DFT results

At the PBE0 level, Li₂BiSbO₆ [R3, no. 146] shows a calculated smallest direct gap of 3.202 eV.
According to PBEsol+SOC, YScGa₂N₄ [I4̄, no. 82] has a calculated smallest direct gap of 2.595 eV.
According to PBE+D3, cuprite (Cu₂O) (-3% uniaxial strain along [111]) has a calculated smallest direct gap of 0.391 eV. When unstrained Cu2O (Pn-3m) is measured, the band gap is 2.2 eV (0 K).
According to B3PW91, SnPbSSe [R3m, no. 160] (remark: doubtful: the step to a band edge, which was taken from another method's bands, may not hold here) has a calculated smallest direct gap of 0.190 eV.
According to GW (G0W0@PBE), HfZrNi2Sn2 [R3m] (-1% uniaxial strain along [0001]) has a calculated smallest direct gap of 1.127 eV.
At the HSEsol level, LaAgO₂ [R3̄m, no. 166] shows a calculated smallest direct gap of 4.312 eV.
At the MS2 level, Sc₂Sn₂O₇ [Fd3̄m, no. 227] shows a calculated smallest direct gap of 3.180 eV.
At the HSE03 level, a sheet of Bi2GaSbTe6 shows a calculated smallest direct gap of 0.949 eV.
According to PBEsol, LiBO2 [P21/c] (-2.25% uniaxial strain along [001]) has a calculated smallest direct gap of 5.697 eV. Experimentally, unstrained LiBO2 (P21/c) has an optical gap of 7.56 eV (vacuum-UV transmission cutoff).
According to PBE, perovskite-type RbNbO₃ [Amm2, no. 38] has a calculated smallest direct gap of 3.004 eV.
According to PBEsol, Ba₂AlNbO₆ [Fm3̄m, no. 225] has a calculated smallest direct gap of 3.015 eV.
According to PBE, Li16Nb2N8O [R-3] (+1.5% biaxial strain in the (11-20) plane, other dimensions held) has a calculated smallest direct gap of 3.511 eV.
According to PBE0@PBE, In₂AlP₂As [Imm2, no. 44] has a calculated smallest direct gap of 2.423 eV.
At the HSE06@PBE level, InAlSe₃ [P6₃/mmc, no. 194] (at 6 GPa) (remark: doubtful: the step to a band edge, which was taken from another method's bands, may not hold here) shows a calculated smallest direct gap of 0.936 eV.
At the PBE level, InAlAsSb [R3m] (-1.5% uniaxial strain along [0001]) (remark: doubtful: the gap is so narrow that the bands may be crossed or inverted) shows a calculated smallest direct gap of 0.039 eV.
According to GW (G0W0@PBE), ScInAl₂O₆ [P3̄m1, no. 164] (at 9 GPa) has a calculated smallest direct gap of 5.317 eV.